Simulation summary

monoclinic BaSb2 (space group P21/m, No. 11), -2.4% [001] uniaxial strain by PET-MAD-S 1.6 (machine-learned potential) (remark: doubtful: it relaxed to a cell whose proportions differ from the given one's by over 8%) -> cell volume per atom 35.8 Å³/atom
cubic Pd2AgCu (space group Fm-3m, No. 225) by EAM (force field) -> cell volume per atom 14.9 Å³/atom
cubic Sr2WReO6 (space group Fm-3m, No. 225) by SevenNet-l3i5 (machine-learned potential) -> cell volume per atom 13.4 Å³/atom
β-magnesium arsenide, (10-10) in-plane biaxial strain of -2% by GGA-PBEsol -> cell volume per atom 20.6 Å³/atom [experiment: unstrained Mg3As2 (Pn-3m): volume 22.70 Å³/atom (diffraction)]